Q: What does HSE give for La2NiP2 (I4/mmm) (ε_biax = +1.5% in the (100) plane)?
A: The computed band gap is 0.00 eV.

Q: What does r²SCAN give for LaPdGe2Si (I4mm) (ε_biax = +2% in the (100) plane)?
A: The volume is 19.9 Å³ per atom.

Task: estimate the rVV10 result for ordered HfS0.5Se0.5Te (P3m1).
Answer: elastic constant C33 41.54 GPa, elastic constant C44 11.03 GPa and Poisson's ratio (Hill average) 0.241

Task: estimate the GGA-PBEsol result for Ba2Al (I4/mmm).
Answer: elastic constant C13 8.41 GPa, elastic constant C33 15.76 GPa, elastic constant C44 11.62 GPa, Drude plasma energy (mean over directions) 3.410 eV, Drude plasma energy (in the basal plane) 3.862 eV and Drude plasma energy (along c) 2.249 eV

In the lab, PtS (P42/mmc) shows a volume of 18.36 Å³/atom (diffraction).
Q: What does PET-OMat-S (machine-learned potential) give for PtS (P42/mmc)?
A: The volume is 19.0 Å³ per atom.

Task: estimate the HSE result for ScNb2Al4 (I4/mmm) (using the ScW2Al4 cell parameters).
Answer: computed band gap 0.00 eV

Task: estimate the DFT-LDA result for Ga6AsP3Sb2 (P1).
Answer: computed band gap 0.45 eV

Q: What does WC give for YV2Ga2 (I4/mmm) (at 20 GPa)?
A: The density of states within about 0.2 eV of the Fermi level is 0.912 states/eV per atom.